First-principles data

[HSE06 hybrid DFT] Al3SbO7 [R3m]: mean atomic volume = 11.3 Å^3/atom
[r2SCAN+D3(BJ)] C4O2Se4 [P2_1/c]: mean atomic volume = 19.0 Å^3/atom
[r2SCAN meta-GGA] LaTeO [Cmce]: mean atomic volume = 23.7 Å^3/atom
[DFT (PBEsol)] ordered Cs0.5Rb0.5LaO2 [P-6m2]: mean atomic volume = 19.9 Å^3/atom
[r2SCAN meta-GGA] ordered Hf0.5Ti0.5GeO4 [C2/m]: mean atomic volume = 10.4 Å^3/atom
[HSE06+D3] CF2OS [P21/c], -2.25% biaxial strain in the (010) plane: mean atomic volume = 15.8 Å^3/atom
[r2SCAN meta-GGA] VTiTaGe3 [Imm2]: mean atomic volume = 16.9 Å^3/atom
[PET-OMAD-S (machine-learned potential)] Sc3S2 [R-3m], -1.5% biaxial strain parallel to (10-10): mean atomic volume = 18.5 Å^3/atom
[DFT (PBEsol)] CsNa2OCl [P4/mbm]: mean atomic volume = 25.3 Å^3/atom
[MACE-MPA-0 (machine-learned potential)] ordered Mo0.5W0.5IrCo2 [Amm2]: mean atomic volume = 12.8 Å^3/atom
[r2SCAN meta-GGA] Sc5In4Ge [P4/mmm], -3% biaxial strain parallel to (110): mean atomic volume = 20.8 Å^3/atom
[SevenNet-l3i5 (machine-learned potential)] MgAg6Al [P4/mmm]: mean atomic volume = 17.7 Å^3/atom
[PET-OMat-S (machine-learned potential)] Au7Li [I4/mmm]: mean atomic volume = 17.4 Å^3/atom
[SOGGA] Cd2Pb3Sn3S8 [Pmm2]: mean atomic volume = 23.1 Å^3/atom
[DFT (PBEsol)] MoNi5 [P-62m], pressure: 5 GPa: mean atomic volume = 10.9 Å^3/atom
[DFT (PBEsol)] Ta2TiSi3C6 [P3m1], +3% biaxial strain in the (11-20) plane: mean atomic volume = 12.5 Å^3/atom
[GFN1-xTB (tight binding)] ordered W0.5Mo0.5S0.5Se1.5 [P2_1/m], pressure: 1.5 GPa: mean atomic volume = 18.3 Å^3/atom
[DFT (PBEsol)] Co3Zn2Al [I4/mmm]: mean atomic volume = 11.3 Å^3/atom
[DFT (PBEsol)] Ba4Fe [Pm-3m]: mean atomic volume = 46.8 Å^3/atom
[rev-vdW-DF2] ZrPtS3Se [Pm]: mean atomic volume = 21.2 Å^3/atom
[DFT (PBEsol)] tetragonal BaTiO3 [P4mm], +2.4% uniaxial deformation along [110]: mean atomic volume = 12.8 Å^3/atom [observed: unstrained BaTiO3 (P4mm): volume = 12.85 Å³/atom (diffraction)]
[DFT (PBEsol)] Cu2HgGeS4 [P1]: mean atomic volume = 19.8 Å^3/atom [observed: Cu2HgGeS4 (I-42m): volume = 19.84 Å³/atom (diffraction)]
[DFT (PBEsol)] AgC2N3 [Pnma], +2.4% biaxial strain parallel to (100): mean atomic volume = 15.5 Å^3/atom [observed: unstrained AgC2N3 (Pnma): volume = 14.53 Å³/atom (diffraction)]
[r2SCAN meta-GGA] ordered Hf0.5Ti0.5VN2 [Pmm2]: mean atomic volume = 9.7 Å^3/atom
[r2SCAN+D3(BJ)-ATM] C6H9N3S2 [P2_1], -2.4% biaxial strain parallel to (001): mean atomic volume = 11.2 Å^3/atom
[DFT (PBEsol)] ordered Cs0.5Na0.5CdSb [P-3m1], +1.5% uniaxial deformation along [1-100]: mean atomic volume = 31.7 Å^3/atom
[DFT (PBEsol)] NbSn2 [Fddd], -0.8% biaxial strain parallel to (001): mean atomic volume = 21.7 Å^3/atom [observed: unstrained NbSn2 (Fddd): volume = 22.19 Å³/atom (diffraction)]
[HSE06 hybrid DFT] hexagonal NbB2, +2.4% biaxial strain parallel to (10-10): mean atomic volume = 9.4 Å^3/atom
[r2SCAN meta-GGA] pyrite-type PdSe2, pressure: 5 GPa: mean atomic volume = 19.3 Å^3/atom [observed: PdSe2 (Pbca) at ambient pressure: volume = 21.20 Å³/atom (diffraction)]
[DFT (PBEsol)] BaScAl2O6 [R-3]: mean atomic volume = 14.0 Å^3/atom
[r2SCAN meta-GGA] In2GaAs3 [Immm]: mean atomic volume = 21.7 Å^3/atom
[HSE06+D3(BJ)] ordered GaAsSe1.5Te1.5 [P2/m]: mean atomic volume = 23.3 Å^3/atom